DFT results

compound  space group  method  formation energy per atom [eV/atom]  experimental value
Nd2Mn3Sb4S12  P-1  DFT-r2SCAN  -1.0  -
Y2ZrO5  P21/c  DFT-r2SCAN  -3.8  -
Li2Si  R-3m  DFT-r2SCAN  -0.2  -
ScGe2 (scandium digermanide)  Cmmm  DFT-r2SCAN  -0.4  -
PrNiAs  P63/mmc  DFT-r2SCAN  -1.1  -
Sc4SbS3  P63/mmc  DFT-r2SCAN  -1.8  -
CaRhAl  Pbcm  DFT-r2SCAN  -0.7  -
Ba2Ni2Cu  R-3m  r2SCAN+rVV10  0.0  -
Pd5CuBi2  Pmma  DFT-r2SCAN  -0.2  -
V3SCl7  P3m1  r2SCAN+rVV10  -1.6  -
cubic pyrochlore calcium pyrotantalate  -  DFT-r2SCAN  -3.3  -
Mg2NiNb2O8  C2/c  DFT-r2SCAN  -2.7  -
PbSb4S7  P-3m1  HSE06+D3  -0.3  -
Nd2Co5B4  Fmmm  DFT-r2SCAN  -0.4  -
K2NaAlAs2  Ibam  DFT-r2SCAN  -0.7  -
ScNi4Zn  F-43m  DFT-r2SCAN  -0.4  -
Hg2Cd2ZnTe5  C2  r2SCAN+rVV10  -0.4  -
Ti3V2Ge3  P63/mcm  DFT-PBEsol  -0.7  -
CaGa2As2  P2/m  DFT-r2SCAN  -0.8  -
Ca2V3O8  C2/m  DFT-r2SCAN  -2.9  -
Ga6Se7  P21/m  DFT-r2SCAN  -0.5  -
CsCl-type magnesia  -  PBE0  -2.0  MgO (Fm-3m): formation enthalpy = -603 kJ/mol (from combustion enthalpy of the element)
SrAs2S4  P1  DFT-r2SCAN  -0.8  -
Tc2N  P63/mmc  rev-vdW-DF2  -0.2  -
BiSb2S3  P-3m1  r2SCAN+rVV10  -0.3  -
Ba2AuCd5  Amm2  DFT-r2SCAN  -0.4  -
Ac2PtSe  R-3m  r2SCAN+rVV10  -1.7  -
ZrAuIn  F-43m  DFT-HSE06  -0.6  -
Rb2GeSe3  C2/m  DFT-HSE06  -1.0  -
MgTe3O8  P42/m  r2SCAN+rVV10  -1.4  -
YTi2Fe9  R-3m  DFT-r2SCAN  -0.1  -
MnP-type platinum monogermanide  Pnma  rev-vdW-DF2  -0.5  formation enthalpy = -91 kJ/mol (by direct synthesis calorimetry)